As measured, Ho (P63/mmc) has a work function of 3.09 eV (thermionic).
Task: estimate the r2SCAN result for the (0001) surface of hcp Ho (P63/mmc).
Answer: work function φ 3.6 eV

Task: estimate the r²SCAN+rVV10 result for Zr2TiTe2 (I4/mmm, #139).
Answer: bulk modulus 49 GPa

Experiment gives BiO2 (P21/m) a volume of 23.80 Å³/atom (298 K, diffraction).
Task: estimate the r2SCAN result for BiO2 (P2/c, #13).
Answer: mean atomic volume 15 Å³/atom

Task: estimate the r2SCAN result for the (10-17) Zr3Pt2N2 surface (R-3m, #166).
Answer: work function φ 3.3 eV

Q: What does HSE06 give for La4Ta11VO36 (P1, #1)?
A: The theoretical band gap Eg is 3.3 eV.

Task: estimate the r2SCAN result for Na4Ca2GeSe2 (P-3m1, #164).
Answer: mean atomic volume 28 Å³/atom

As measured, Tl2O3 (Ia-3) has a volume of 14.62 Å³/atom (diffraction).
Q: What does r2SCAN give for bixbyite-type Tl2O3?
A: The mean atomic volume is 15 Å³/atom.

Task: estimate the r²SCAN+rVV10 result for Hf3N4 (C2/m).
Answer: total magnetic moment per atom 0.0 Bohr magnetons per atom

Q: What does r²SCAN+U give for Ba4Mn3Th(PO4)8 (C2/m, #12)?
A: The ρ_calc is 4.21 g/cm^3 and the energy above the convex hull of competing phases is 47 meV atom⁻¹.

Task: estimate the r2SCAN result for the (112) surface of Zr5O2 (C2/c).
Answer: work function φ 3.6 eV

Q: What does RPBE give for W2MoAu2Si5 (Pmmn, #59) (compare: mixture)?
A: The V0 (RPBE) is 15.05 Å³/atom and the RPBE enthalpy of formation ΔHf at 0 K is -0.241 eV per atom.

Q: What does HSE06 give for Co8OsO4(SO4)7 (Pm, #6)?
A: The ρ_calc is 4.17 g/cm^3 and the energy above the convex hull of competing phases is 29 meV atom⁻¹.

Q: What does r2SCAN give for the (100) surface of sulvanite Cu3NbS4 (P-43m)?
A: The ionisation energy is 4.8 eV.

Q: What does r²SCAN+rVV10 give for Be6BPO4N4 (Pmn21)?
A: The total magnetic moment per atom is 0.0 Bohr magnetons per atom.

Q: What does r²SCAN+rVV10 give for BeAl2GeAs4 (I-4)?
A: The bulk modulus is 78 GPa.

Q: What does r2SCAN give for the (010) surface of Ac3GeSe2 (Immm)?
A: The surface energy per unit area is 0.6 J/m².

Task: estimate the r²SCAN+rVV10 result for NaAlTe2 (Fdd2, #43).
Answer: formation energy per atom -0.8 eV per atom

Q: What does r²SCAN+rVV10 give for NbPo2 (C2/m, #12)?
A: The ρ_calc is 9.75 g/cm^3, the energy above the convex hull of competing phases is -44 meV atom⁻¹, the E_coh is 4.14 eV per atom and the total DOS at the Fermi energy is 0.42 per eV per atom.

Task: estimate the r2SCAN result for Zr2N2Te (P-3m1, #164).
Answer: bulk modulus 140 GPa

Task: estimate the r2SCAN result for α-Fe6Ga5.
Answer: maximum local moment m_max 2.74 Bohr magnetons, spontaneous magnetization 1.20 T, unsigned degree of spin polarisation at EF 42 % and energetic preference for ferromagnetism over the lowest-lying alternative ordering 83 meV per magnetic atom

Task: estimate the r2SCAN result for ErPd3Si2 (Imma).
Answer: formation energy per atom -0.8 eV per atom

Task: estimate the r2SCAN result for Na2Ba2(O2)3 (C2/m, #12).
Answer: STH binding energy 1.08 eV and STH level depth 2.54 eV

Task: estimate the r²SCAN+rVV10 result for AcO (R3m).
Answer: mean atomic volume 23 Å³/atom

Q: What does r2SCAN give for the (100) surface of La3YSi4O13 (P-1) (remark: perhaps lowered by a distortion)?
A: The surface energy per unit area is 0.8 J/m².